Calculated properties

1. Ca6BiAsN2 (Fm-3m): DFT-HSE06 calculated electronic band gap 1.28 eV
2. CsAgSe (P63/mmc): HSE06+D3 calculated electronic band gap 1.35 eV
3. Cs2TlInCl6 (P21/c, #14): DD-r²SCANH with spin-orbit coupling calculated electronic band gap 4.78 eV
4. ZrSeCl3 (P2/c, #13): DFT-HSE06 calculated electronic band gap 2.34 eV
5. Fr2SiF6 (Fm-3m, #225): DFT-HSE06 calculated electronic band gap 8.50 eV
6. LiIr2B (Fm-3m): DFT-PBE calculated electronic band gap 0.00 eV
7. MoPd3Cu2H (P4/mmm, #123): DFT-r2SCAN calculated electronic band gap 0.00 eV
8. Hg2SnCl6 (C2/m, #12): DFT-HSE06 calculated electronic band gap 3.30 eV
9. MnSbS2Cl (Pnma, #62): r²SCAN+rVV10 calculated electronic band gap 1.82 eV
10. BaPt(CN)4 (P4/mmm, #123): DFT-HSE06 calculated electronic band gap 3.49 eV
11. ZnAlSbSe (Pmn21, #31): DFT-HSE06 calculated electronic band gap 1.41 eV
12. BPS4 (I222, #23): DFT-HSE06 calculated electronic band gap 2.96 eV [experimental value: BPS4 (alloy, Ibam): band gap = 3.3 eV (UV-vis-NIR spectroscopy)]
13. KBi (Imma, #74): vdW-DF-cx calculated electronic band gap 0.00 eV
14. Al3SiCN3 (Pmn21, #31): DFT-HSE06 calculated electronic band gap 4.56 eV
15. Na3As-type Na3Sb: G0W0 with spin-orbit coupling calculated electronic band gap 1.33 eV [experimental value: band gap = 1.1 eV (hexagonal, Na3As type, n-type)]
16. CaTa3H6 (P-4m2): DFT-r2SCAN calculated electronic band gap 0.00 eV
17. Tc3SnAs6 (Cmce, #64): DFT-HSE06 calculated electronic band gap 0.96 eV
18. ScAlO3 (P63/mmc, #194): DFT-HSE06 calculated electronic band gap 5.93 eV
19. ThRuTe (F-43m, #216): DFT-r2SCAN calculated electronic band gap 0.39 eV
20. ThCo2B6 (Immm, #71): DFT-r2SCAN calculated electronic band gap 0.00 eV
21. Tl2Sb2S (P31m, #157): DFT-HSE06 calculated electronic band gap 0.33 eV
22. CaGa2S4 (Cccm, #66): DFT-HSE06 calculated electronic band gap 3.78 eV [experimental value: CaGa2S4 (orthorhombic, Fddd): band gap = 4.2 eV]
23. KCrS (P4/nmm): DFT-HSE06 calculated electronic band gap 0.42 eV
24. BaTeO3 (P21/m, #11): DFT-HSE06 calculated electronic band gap 3.88 eV [experimental value: optical gap = 3.8 eV (from a Tauc plot for direct transitions, at an unstated temperature, by diffuse reflectance, on a powder)]